Calculations on TaCr2 (P63/mmc) with AM05 (remark: doubtful: it includes the strain energy of another functional's geometry) yield a formation energy of -0.11 eV/atom. Measurements on TaCr2 (cubic, Fd-3m) find a formation enthalpy of -27 kJ/mol (298 K). With WC+SOC, we obtain for CaAg2S2 (P-3m1) (at 20 GPa) a directional harmonic mean hole mass ⟨1/mh*⟩⁻¹ of 0.396 m_e. Calculations on isoferroplatinum (FePt3) with r2SCAN meta-GGA (remark: not the ground state) yield a volume of 14.7 A^3/atom. Measurements on FePt3 (Pm-3m) find a volume of 14.42 Å³/atom (diffraction). Calculations on CuBeSe2 (I-42d) with WC yield a calculated energy gap of 0.00 eV.